Relaxed structures from a DFT study of B on Cd's site in CdTe (F-43m)

They can include metastable forms and reference structures, such as a clean host or a free molecule. Learned potentials proposed many of the starting structures, and made any amorphous part.

A periodic cell (BCd26Te27, net moment 1 μB), relaxed in DD-RSH-CAM:
54
Lattice="9.7754 0 -9.7754 0 9.7754 -9.7754 9.7754 9.7754 0" pbc="T T T"
Cd 16.361 16.37 -19.5
Te 11.136 11.157 -18.192
Te 18.143 18.176 -18.128
Te 14.651 14.643 -17.951
Cd 12.962 9.793 -16.363
Cd 16.279 13.062 -16.266
Cd 13.058 16.278 -16.27
Cd 19.514 16.368 -16.345
Cd 16.344 19.51 -16.333
Te 11.397 8.151 -14.666
Te 8.14 11.398 -14.666
Te 14.666 11.36 -14.659
Te 11.378 14.644 -14.673
Te 14.669 17.924 -14.657
Te 17.955 14.646 -14.643
Cd 13.048 6.539 -13.033
Cd 9.775 9.794 -13.021
Cd 13.062 13.063 -13.045
Cd 16.282 16.277 -13.043
Cd 9.83 16.369 -12.962
Cd 12.994 19.509 -12.98
Cd 16.378 9.801 -12.946
Te 11.405 4.897 -11.397
Te 8.137 8.14 -11.414
Te 14.678 8.152 -11.387
Te 4.888 11.396 -11.411
Te 11.415 11.415 -11.41
Te 14.682 14.648 -11.369
Te 8.159 14.686 -11.392
Te 11.2 18.176 -11.18
Te 18.192 11.173 -11.128
Cd 6.58 3.206 -9.757
Cd 9.779 6.554 -9.771
Cd 6.531 9.793 -9.773
Cd 13.026 9.792 -9.767
Cd 9.78 13.039 -9.769
Cd 12.98 16.369 -9.808
B 9.77 19.53 -9.781
Te 4.886 8.152 -8.151
Te 8.155 4.897 -8.144
Te 11.421 8.137 -8.128
Te 8.142 11.414 -8.133
Te 14.671 11.393 -8.133
Te 11.399 14.685 -8.15
Cd 9.771 3.201 -6.575
Cd 3.252 3.275 -6.52
Cd 6.519 6.538 -6.5
Cd 9.783 9.79 -6.519
Te 4.888 4.888 -4.886
Te 8.164 8.149 -4.868
Te 11.416 11.392 -4.875
Cd 0.015 3.205 -3.192
Cd 6.53 3.283 -3.246
Cd 3.2 3.2 -0.009

A periodic cell (BCd26Te27, charge -1), relaxed in DD-RSH-CAM:
54
Lattice="9.7754 0 -9.7754 0 9.7754 -9.7754 9.7754 9.7754 0" pbc="T T T"
Cd 12.96 12.963 -19.536
Cd 16.359 16.377 -19.432
Te 11.141 11.199 -18.191
Te 18.078 18.156 -18.047
Te 14.648 14.624 -17.945
Cd 12.928 9.822 -16.4
Cd 9.792 12.962 -16.368
Cd 16.27 13.035 -16.261
Cd 13.033 16.256 -16.292
Cd 19.455 16.369 -16.33
Cd 16.311 19.455 -16.295
Te 11.39 8.16 -14.678
Te 14.663 11.328 -14.662
Te 8.122 11.413 -14.671
Te 11.382 14.623 -14.677
Te 14.669 17.863 -14.657
Te 17.945 14.629 -14.639
Cd 13.065 13.034 -13.055
Cd 9.765 3.206 -12.955
Cd 6.533 6.491 -13.019
Cd 13.052 6.574 -13.024
Cd 9.772 9.81 -13.043
Cd 6.549 13.084 -13.005
Cd 9.896 16.377 -12.962
Cd 13.034 19.454 -13.011
Cd 16.41 9.836 -12.912
Te 11.416 4.909 -11.404
Te 8.147 8.157 -11.404
Te 14.7 8.167 -11.367
Te 4.884 11.414 -11.429
Te 11.411 11.419 -11.396
Te 14.687 14.63 -11.383
Te 8.171 14.731 -11.379
Te 11.285 18.154 -11.242
Te 18.183 11.236 -11.135
Cd 13.001 16.367 -9.868
Cd 6.59 3.208 -9.783
Cd 9.783 6.539 -9.767
Cd 6.509 9.81 -9.778
Cd 13.059 9.813 -9.752
Cd 9.789 13.079 -9.762
B 9.762 19.477 -9.79
Te 4.877 8.16 -8.158
Te 8.147 4.909 -8.132
Te 11.418 8.157 -8.13
Te 8.154 11.418 -8.138
Te 14.686 11.417 -8.107
Te 11.402 14.728 -8.147
Cd 3.25 3.302 -6.52
Cd 6.529 6.574 -6.494
Cd 9.798 9.813 -6.489
Te 4.898 4.918 -4.877
Te 11.442 11.414 -4.859
Te 8.184 8.167 -4.844
